Computed values

We ran r²SCAN on Ba₃La₃LuO₉ (space group R3) and found that its volume is 18.9 Å³ per atom.

We ran GGA-PBEsol on ZrTiTa₂V₄Ge₄ (space group Pmm2) and found that its volume is 15.2 Å³ per atom.

When disodium chromate (space group R3̄) (ε_biax = -1% in the (0001) plane) is calculated with r²SCAN, the volume is 14.7 Å³ per atom. Experimentally, unstrained Na2CrO4 (Cmcm) has a volume of 13.84 Å³/atom (diffraction).

We ran r²SCAN+D3(BJ) on C₁₄H₈O₂ (space group P2₁/c) and found that its volume is 9.4 Å³ per atom. In the lab, it shows a volume of 9.86 Å³/atom (230 K, diffraction).

We ran SevenNet-0 (machine-learned potential) on pyrochlore Lu2V2O7 (space group Fd-3m) (at 2 GPa) and found that its volume is 11.2 Å³ per atom.

When ZrCu2Sn (space group P63/mmc) (-3.6% biaxial strain in the (0001) plane) is calculated with SOGGA, the volume is 15.7 Å³ per atom.

When YGa₃N₄ (space group Pmm2) is calculated with GGA-PBEsol, the volume is 12.8 Å³ per atom.

When He (space group Fm-3m) (at 4.5 GPa) is calculated with r²SCAN+D3(BJ) (remark: doubtful: two programs disagree under rVV10), the volume is 8.4 Å³ per atom.